At the MS-PBEl level, monoclinic AuFeSb4 (110) [P2/m] (t_film = 12.5 Å) shows a work function Φ of 4.58 eV. According to HISS, Ca2V2O7 [C2/m] has a calculated band-gap energy of 5.62 eV. In the lab, Ca2V2O7 (P-1) shows a band gap of 2.67 eV (powder, UV-visible absorption edge). According to HISS, orthorhombic AgCu5 (010) [Cmmm] (t_film = 5.5 Å) has a work function Φ of 4.40 eV. According to PBEsol, the (11-20) surface plane of rhombohedral AgCl (silver monochloride) [R3m] (t_film = 6.3 Å) has a calculated band-gap energy of 1.95 eV. In experiments on bulk AgCl (Fm-3m), the band gap is 3.33 eV. At the r2SCAN level, Zr6Ru2Li3Zn [I4mm] shows a formation energy of -0.11 eV atom⁻¹. At the HSE06 level, a neutral native chromium interstitial (Cr_i) in cubic AuCr4InS8 [F-43m] (periodic cell with 28 atoms) (remark: doubtful: the moment doesn't fit the electron count, so bands are partly filled on this k-mesh) shows a calculated maximum gap around the Fermi energy of 0.333 eV, a calculated ε(lowest unoccupied) − ε(highest occupied) of 0.000 eV, a total magnetization of the cell of 29.5 Bohr magnetons and a largest local magnetic moment (spin contribution) of 3.847 Bohr magnetons. According to HSEsol+SOC, a scandium-on-titanium substitution (Sc_Ti) (site 3 of 3) in trigonal Al2C2CrTi3 [P3m1] (1 of 12 replaced) has a DOS within ~0.4 eV of E_F of 0.328 states/eV per atom. At the MACE-MPA-0 (machine-learned potential) level, monoclinic Al5Ni2Ti4 [P2/m] (remark: doubtful: it relaxed to a cell whose proportions differ from the given one's by over 8%) shows a cell volume per atom of 15.2 Å3/atom. At the HSE06 level, the (010) surface of Mn2HfWO8 [Cmmm] (7.0 Å film) (remark: not the ground state) shows a calculated band-gap energy of 3.03 eV. According to HSE06, cubic Cr2Te4Zn [Fd-3m] has a DOS within ~0.4 eV of E_F of 0.063 states/eV per atom, a spin polarization ratio near the Fermi energy of 87.22 % and a largest local magnetic moment (spin contribution) of 3.377 Bohr magnetons. According to GW (G₀W₀@r²SCAN), Ge substituting for Bi in demicheleite-(Cl) (BiSCl) [Pnma] (1 in 8) (remark: doubtful) has a calculated maximum gap around the Fermi energy of 1.595 eV. When undoped BiSCl (Pnma) is measured, the band gap is 1.89 eV (experimental value quoted from Springer Materials). At the HSE03+SOC level, orthorhombic BaIn2Ir (001) [Cmcm] (t_film = 12.1 Å) shows a calculated band-gap energy of 0.00 eV.